DFT results

PBE0@PBE gives a 2D sheet of MoSSe (P-3m1) (2 layers) a calculated E_gap of 2.07 eV. Measurements on MoSSe (P3m1) find a band gap of 1.96 eV (film, 1 layer, 13 K, scanning tunnelling spectroscopy).

PBE0@PBE predicts that the (100) surface of Li3PS4 (I-42m) (5.5 Å film) has an E_vac − E_VBM of 6.81 eV.

GGA-PBEsol gives BiSbAsPO8 (Pm) a formation energy from the elements of -1.64 eV atom⁻¹.

GGA-PBEsol predicts that a (11-20) thin film of MgAl2Si2 (about 8 Å thick (on the ordered crystal's own axes), with Tl for the outermost Al) has a nearest-neighbor distance averaged over all atoms of 2.621 angstrom, a thickness between the outermost atoms of 7.784 angstrom and a minimum distance d_min from a substitution site to any atom in the rest of the slab of 3.013 angstrom.

r²SCAN predicts that a (110) thin film of In (about 13 Å thick) has a D(E) averaged from about 0.2 eV below to about 0.2 eV above EF of 0.548 states/eV per atom.

GGA-PBE gives a (001)-oriented rocksalt PbTe surface (12.9 Å film) an E_vac − E_VBM of 4.75 eV. In the lab, PbTe (Fm-3m) shows an ionisation energy of 5 eV (sum of gap and electron affinity).

MACE-MPA-0+D3(BJ) (machine-learned potential) predicts that Pb2HfSnO6 (P4mm) has a cell volume per atom of 14.1 Å³ per atom.

r²SCAN predicts that the (110) surface of Cs2PtH3F3 (Fmm2) (6.2 Å film) has a slab thickness d between the centres of the outermost atoms of 5.420 angstrom and a shortest interatomic distance of 1.537 angstrom.